Formula, Symmetry, Case, Theory, Result, expt.
body-centered cubic V, -, -, "Meep, on r2SCAN+rVV10", WGP extinction ratio at 365 nm 47.4 dB; WGP transmission T (λ = 365 nm) 59 %, -
rutile-type SiO2, -, -, Boltzmann equation in the hybrid HSE06, "max/min LTC anisotropy at 300 K (DFT-HSE06 + BTE) 1.85; lattice thermal conductivity along the least conductive direction at 300 K (BTE, HSE06) 67.80 W/m-K; average frequency-normalised phonon broadening at 300 K at the HSE06 level 0.5 %; mean phonon thermal conductivity at 300 K from Boltzmann transport with the HSE06 hybrid functional 87.10 W/m-K", "thermal conductivity 80 W/(m K) (single crystal, 295 K, time-domain thermoreflectance)"
La3SbSe2, Immm, "wavelength: 633, thickness: 10", "PBEsol, from the optical spectrum", Drude plasma energy ħω_p 4.27 eV, -
Mg3ZrIr4, P4/mmm, -, r2SCAN meta-GGA, E_f -0.61 eV per atom, -
AgScS2, R3m, -, r2SCANh, magnetization M 0.00 μB per atom, -
Mo5B3, I4/mcm, -, r2SCAN meta-GGA, "RMS Fermi velocity vF,rms 5.40 10⁵ m/s; plasma frequency along the a axis 5.37 eV; unscreened plasma frequency along b 5.37 eV; ωp,c 5.96 eV", -
NaCu4Sb2, R-3m, -, rev-vdW-DF2, density 6.50 g/cm^3; energy above the convex hull of competing phases 23 meV atom⁻¹; DOS at EF 0.26 per eV per atom, -
MnGaSnO5, Pnnm, -, r2SCAN+U, calculated band gap 1.97 eV, -
C16 Zr2Ni, I4/mcm, -, r2SCAN meta-GGA, cell volume per atom 18.3 Å3/atom, volume 18.32 Å³/atom (diffraction)
Ga2GeTe, I-42d, "gap: HSE06, wavelength: 589, thickness: 500", "r2SCAN with independent particles and HSE06's gap, where absorption reaches 1 per μm", E(α = 1 μm⁻¹) 1.38 eV, -
Ti2VO5, C2/c, -, "PBEsol+U, on the structure from r2SCAN+U", high-frequency dielectric constant 11.86, -
Fe13Ge2, C2/m, (010)-oriented surface, r2SCAN meta-GGA, surface energy per unit area 2.18 J/m2, -